intermetallic FeAl (No. 166) by MEAM (force field) (remark: not the ground state) → volume 13.5 Å³ per atom [measured: FeAl (Pm-3m): volume 12.32 Å³/atom (diffraction)]
intermetallic Sr3Tl (No. 123) by r²SCAN+D3(BJ) → mean Fermi velocity 3.934 10⁵ m/s
scandium palladium telluride (ScPd6Te) (No. 123) by optB88-vdW → energy of formation -0.49 eV per atom
L12-ordered Pt3Co by HSE06 → bulk modulus 222 GPa
intermetallic Ta5Au3 (No. 123) by LDA → density of states within about 0.2 eV of the Fermi level 0.598 states/eV per atom
titanium palladium silicide (TiPdSi) (No. 129) by MS-PBEl → energy of formation -0.47 eV per atom
MoHf5C4N2 (No. 12) by r2SCAN → volume 11.8 Å³ per atom
intermetallic Ca2Hg3Cu2 (No. 12) by LDA → density of states within about 0.2 eV of the Fermi level 0.455 states/eV per atom